First-principles data

Crystal, Symmetry, System, measured, Theory, Result
MoSSe₃W, P3m1, -, -, GGA-PBE, calculated band gap 0.66 eV
CdFeO2, P4/mmm, -, -, PW91+U, magnetic moment 0.99 μB per atom
GeRu₄Si₃, R3, -, -, GGA-PBE, formation energy -0.53 eV per atom
CNNbW, Pmm2, -4.5% biaxial strain in the (010) plane, -, DFT-LDA, density of states within about 0.2 eV of the Fermi level 0.136 states/eV per atom
AlAs₂Li₃Mo₂O₁₄, P-1, -2.4% uniaxial strain along [001], "AlAs2Li3Mo2O14 (P-1): a = 5.213, b = 5.426, c = 9.474 Å (single crystal, 298 K, single-crystal X-ray diffraction, on the paper's own axes)", GGA-PBE, lattice constant a 5.266 Å; lattice constant b 5.517 Å; lattice constant c 9.359 Å; density 4.048 g/cm³; mean distance to the nearest neighbour 1.800 Å; shortest distance from Li to its first shell of neighbours 2.055 Å
CoH₃Sn, Cmcm, +1.5% uniaxial strain along [001], -, PBE+D3(BJ), longest distance from H to its first shell of neighbours 1.618 Å; mean transverse strain -0.221 %
Pb2HfTiO6, Fm-3m, -, -, GGA-PBEsol, volume 12.9 Å³ per atom
Pt₃Se₈Zr, P2/m, +1.6% biaxial strain in the (001) plane, -, PBE+D3(BJ), longest distance from Zr to its first shell of neighbours 2.702 Å; strain normal to the (001) plane -2.270 %